How well do first-principles methods describe MgCoCl4·8H2O (P-1)?

### Volume
| source | value | notes |
|---|---|---|
| r2SCAN+U+rVV10 | 10.2 Å³/atom | calculated |
| measured | 10.84 Å³/atom | diffraction |